Simulation summary

When SnTl2S3 (C2/m, monoclinic) is calculated with r2SCAN, the volume is 28.3 Å³/atom. Experimentally, it has a volume of 27.15 Å³/atom (diffraction).